Calculated properties

NaMo3Se3 (P63/m)
functional: r²SCAN
interband ε2 (3 eV): 14
interband ε2 (5 eV): 12

Ca₂CuSn₃ (No. 25)
functional: r²SCAN
volume: 27.1 Å³/atom

Pd3Cu3Al2 (Pmmm)
functional: r²SCAN
elastic constant (C11): 234 GPa
elastic constant (C12): 135 GPa
elastic constant (C13): 150 GPa
elastic constant (C22): 232 GPa
elastic constant (C23): 144 GPa
elastic constant (C33): 203 GPa

MnPt₅Ag₂ (No. 139)
functional: r²SCAN
absorption of a small sphere in water (400 to 700 nm): 14 μm²/μm³
absorption of a small sphere in water (700 to 1350 nm): 3.5 μm²/μm³

BaSrMgSbAs (No. 36)
functional: r²SCAN+rVV10
field gradient Vzz (Ba): 9.00 ×10²¹ V/m²
field gradient's asymmetry (Ba): 0.11
quadrupole coupling size (Ba): 51.3 MHz
highest NQR line (Ba): 25.7 MHz
field gradient Vzz (Sr): 5.28 ×10²¹ V/m²
field gradient's asymmetry (Sr): 0.24

C₉H₇FO₄ (No. 2)
functional: r²SCAN+rVV10
electron mass (at 2° from a): 2.2 m_e
electron mass (at 3° from the normal to the ac plane): 14 m_e
electron mass (at 9° from the normal to the ab plane): 49 m_e

strontium copper oxychloride (Sr₂CuO₂Cl₂) (No. 139)
functional: r²SCAN+U
volume: 17.7 Å³/atom
measured: volume 17.63 Å³/atom (diffraction)

CaY2SnC (P4/mmm)
functional: HSE06
computed band gap with spin-orbit coupling: 0.00 eV

Th4Ge3N2 (C2/m)
functional: r²SCAN
interband ε2 (3 eV): 14
interband ε2 (5 eV): 7.6

C₁₄H₁₂ClN₃OS (No. 2)
functional: r²SCAN+rVV10
mean electron effective mass: 3.10 m_e

Tm5Si2Sb2 (Cmce)
functional: r²SCAN
absorption of a small sphere in water (400 to 700 nm): 15 μm²/μm³
absorption of a small sphere in water (700 to 1350 nm): 5.6 μm²/μm³

FePaF₆ (No. 71)
functional: r²SCAN+U
magnetisation: 0.37 T

MgRuPtGa (No. 47), 99Ru Mössbauer spectrum
functional: r²SCAN
isomer shift against Ru metal (Ru): -0.62 mm/s
quadrupole coupling (Ru): 0.22 mm/s
field gradient Vzz (Ru): 2.82 ×10²¹ V/m²
field gradient's asymmetry (Ru): 0.59

lead oxalate (PbC₂O₄) (No. 2)
functional: r²SCAN+rVV10
bulk modulus: 32 GPa

Y₅TiP₆ (No. 12)
functional: r²SCAN
shear modulus: 67.5 GPa
Young's modulus: 164 GPa
Poisson ratio: 0.22
density: 4.37 g/cm³
hydrostatic bulk modulus: 95.9 GPa
universal anisotropy index: 0.41

YNiSn2 (Immm)
functional: r²SCAN
states at the Fermi level per eV per atom of its element (Y 4d): 0.59
states at the Fermi level per eV per atom of its element (Ni 3d): 0.37
states at the Fermi level per eV per atom of its element (Sn 5s): 0.038
states at the Fermi level per eV per atom of its element (Sn 5p): 0.23